Within r²SCAN, neptunium(IV) fluoride [C2/m] is found to have a mean atomic volume of 15.3 Å3/atom.
Within GGA-PBE, B2 Be1 Ir5 Sc2 [P4/mbm] is found to have a mean atomic volume of 12.9 Å3/atom.
YMgTl [F-43m] was studied in r²SCAN, where its mean atomic volume equals 28.6 Å3/atom. When YMgTl (P-62m) is measured, the volume is 24.92 Å³/atom (diffraction).
Br6 Ta1 Tl1 [F4̄3m] was studied in r²SCAN+rVV10, where its mean atomic volume equals 34.1 Å3/atom.
Within GGA-PBE, Cu1 S6 [C2] is found to have a mean atomic volume of 34.0 Å3/atom.
Fe1 P2 U2 [P6₃/mmc] was studied in r²SCAN, where its mean atomic volume equals 19.1 Å3/atom.
Na2LiSb [P63/mmc] was studied in r²SCANh, where its mean atomic volume equals 25.6 Å3/atom.
Within r²SCAN, V₄C₃H₂ [R3̄m] is found to have a mean atomic volume of 8.0 Å3/atom.
Within HSEsol, TlBaAsO4 [P212121] is found to have a mean atomic volume of 17.0 Å3/atom.
Li2 O2 Pt1 [Immm] was studied in r²SCAN, where its mean atomic volume equals 10.4 Å3/atom.
Ba2 H6 Li1 Na1 [Pmmn] was studied in r²SCAN, where its mean atomic volume equals 17.3 Å3/atom.
Within r²SCAN+rVV10, dimercury oxide [P3₁12] is found to have a mean atomic volume of 19.2 Å3/atom.